{"formula": "ScAlN2", "sg": "P3m1", "case": "-3% biaxial strain in the (0001) plane", "xc": "PBE", "volume [Å³ per atom]": 12}
{"formula": "gallium aluminum nitride (Ga₂AlN₃)", "sg": "I4̄m2, tetragonal", "xc": "MACE-MPA-0 (machine-learned potential)", "volume [Å³ per atom]": 11}
{"formula": "zirconium platinum germanide (ZrPtGe)", "sg": "F4̄3m, cubic", "xc": "PBE", "volume [Å³ per atom]": 20, "lab value": "ZrPtGe (Pnma): volume 16.91 Å³/atom (295 K, diffraction)"}
{"formula": "niobium nitride (Nb₂N)", "sg": "P3̄m1, trigonal", "xc": "LDA", "volume [Å³ per atom]": 13}
{"formula": "CeScSi-type GdTiGe", "case": "-2% biaxial strain in the (001) plane", "xc": "PBEsol", "volume [Å³ per atom]": 20, "lab value": "unstrained GdTiGe (I4/mmm): volume 21.43 Å³/atom (diffraction)"}
{"formula": "ordered GaP₀.₇₅As₀.₂₅", "sg": "R3m, rhombohedral", "xc": "PET-OMAD-S (machine-learned potential)", "volume [Å³ per atom]": 21}
{"formula": "Zr₅CN₄", "sg": "R3̄m, rhombohedral", "xc": "PET-OMat-S (machine-learned potential)", "volume [Å³ per atom]": 12}
{"formula": "tantalum chromium nitride (Ta₂CrN₃)", "sg": "P6̄2m, hexagonal", "xc": "PET-OMat-S (machine-learned potential)", "volume [Å³ per atom]": 11}
{"formula": "ZrTiSiGe", "sg": "Pm, monoclinic", "case": "at 12 GPa", "xc": "PBE", "volume [Å³ per atom]": 16}
{"formula": "indium gallium aluminum antimonide (In₂GaAlSb₄)", "sg": "P4̄m2, tetragonal", "xc": "LDA", "volume [Å³ per atom]": 31}
{"formula": "ordered In₀.₂₅Al₀.₇₅", "sg": "Cmmm, orthorhombic", "xc": "PBE", "volume [Å³ per atom]": 19}
{"formula": "cesium lead cadmium bromide (Cs₂PbCdBr₆)", "sg": "Pmm2, orthorhombic", "case": "+2.4% uniaxial strain along [010]", "xc": "PET-OMAD-S (machine-learned potential)", "volume [Å³ per atom]": 37}